TeI2 (P42/mnm) (at 1 GPa) was studied in DFT (LDA), where its volume equals 40.9 Å³ per atom.
Within PET-MAD-S 1.6 (machine-learned potential), TaLuN2F2 (P-4m2, No. 115) is found to have a volume of 11.9 Å³ per atom.
Within DFT-PBEsol, ordered Sn0.5Ge0.5Te (R-3m, No. 166) is found to have a volume of 28.3 Å³ per atom.
MnBaSb2 (I4/mmm, No. 139) was studied in MACE-MPA-0 (machine-learned potential), where its volume equals 30.8 Å³ per atom. As measured, it has a volume of 31.22 Å³/atom (diffraction).
ordered Sn0.1Si0.4Ge0.5 (I-4m2, No. 119) was studied in DFT-PBEsol, where its volume equals 23.1 Å³ per atom.
Within PET-OMat-S (machine-learned potential), Fe3Pt3PdNi5 (Pm) is found to have a volume of 12.8 Å³ per atom.
Within DFT-PBEsol, K2CoI4 (P21/m) is found to have a volume of 39.0 Å³ per atom.
Within PBEsol+D3(BJ), ZnTe is found to have a volume of 27.8 Å³ per atom. In the lab, it shows a volume of 28.08 Å³/atom (diffraction).
ordered Sn0.5Si0.5O2 (F-43m, No. 216) was studied in DFT (LDA), where its volume equals 21.5 Å³ per atom.
cubic RuO4 was studied in r2SCAN+rVV10, where its volume equals 14.1 Å³ per atom.
Within DFT-r2SCAN, wolframite WNiO4 (spins alternating (001) planes) is found to have a volume of 10.6 Å³ per atom. As measured, WNiO4 (P2/c) has a volume of 10.65 Å³/atom (diffraction).
Within PBE+D3(BJ), SnSbF (P-6m2, No. 187) (at 4 GPa) is found to have a volume of 19.4 Å³ per atom.
Within EAM (force field), W6Ag (Fmmm) (+0.8% biaxial strain in the (100) plane) is found to have a volume of 16.4 Å³ per atom.
ZrGeO4 (R-3m, No. 166) was studied in PET-MAD-S 1.6 (machine-learned potential), where its volume equals 25.4 Å³ per atom. When ZrGeO4 (I41/a) is measured, the volume is 10.41 Å³/atom (diffraction).
Within DFT (LDA), In2CO (P-6m2, No. 187) is found to have a volume of 14.9 Å³ per atom.
Within PET-OMAD-S (machine-learned potential), ordered CsGeCl1.5Br1.5 (P-4m2, No. 115) (at 0.5 GPa) is found to have a volume of 30.0 Å³ per atom.
Within DFT (LDA), ordered In0.25Ga0.75N (P3m1, No. 156) (+0.5% biaxial strain in the (0001) plane) is found to have a volume of 12.3 Å³ per atom.
Within MACE-MPA-0 (machine-learned potential), β-FeB (Pnma, No. 62) (+1% biaxial strain in the (001) plane) is found to have a volume of 7.9 Å³ per atom. In the lab, unstrained FeB (Pnma) shows a volume of 8.23 Å³/atom (300 K, diffraction).
Within DFT-PBEsol, ordered PbZr0.5Ti0.5O3 (P4/mcc, No. 124) is found to have a volume of 13.0 Å³ per atom.
Within DFT-r2SCAN, Sn4CuAu3 (C2/m, No. 12) (+2% biaxial strain in the (001) plane) is found to have a volume of 22.3 Å³ per atom.
Within DFT-PBEsol, ordered In0.5Ga0.5Sb (P3m1, No. 156) (at 6 GPa) is found to have a volume of 28.4 Å³ per atom.
CsCl-type RhMn was studied in DFT-PBEsol, where its volume equals 13.5 Å³ per atom. In experiments on it, the volume is 14.20 Å³/atom (diffraction).
ScRh6C2S2 (Pm) was studied in PET-OMAD-S (machine-learned potential), where its volume equals 13.1 Å³ per atom.
Within PET-OMat-S (machine-learned potential), NbTa2TiO8 (Cmmm, No. 65) is found to have a volume of 11.8 Å³ per atom.
Zn2NiLi (Fm-3m, No. 225) was studied in MACE-MPA-0 (machine-learned potential), where its volume equals 12.8 Å³ per atom.
Within r2SCAN+rVV10, La2Se3 (R-3m, No. 166) is found to have a volume of 33.0 Å³ per atom.
GeSi5 (P2/m, No. 10) was studied in DFT-r2SCAN, where its volume equals 20.5 Å³ per atom.
Li2Sn (Fm-3m) was studied in PET-OMat-S (machine-learned potential), where its volume equals 23.4 Å³ per atom.
ordered Cs0.5Li0.5PbCl3 (P4/mmm, No. 123) (at 4.5 GPa) was studied in DFT-PBE, where its volume equals 31.3 Å³ per atom.
ordered Ta0.5Nb0.5P (Imm2, No. 44) (+1% biaxial strain in the (001) plane) was studied in rev-vdW-DF2, where its volume equals 16.1 Å³ per atom.
Within DFT-PBE, Mo3NbN4 (P-6m2, No. 187) (+0.5% biaxial strain in the (0001) plane) is found to have a volume of 10.4 Å³ per atom.
Sn2Au (I4/mmm, No. 139) (-2.4% biaxial strain in the (001) plane) was studied in DFT-PBEsol, where its volume equals 22.5 Å³ per atom. Experimentally, unstrained Sn2Au (Pbca) has a volume of 23.72 Å³/atom (diffraction).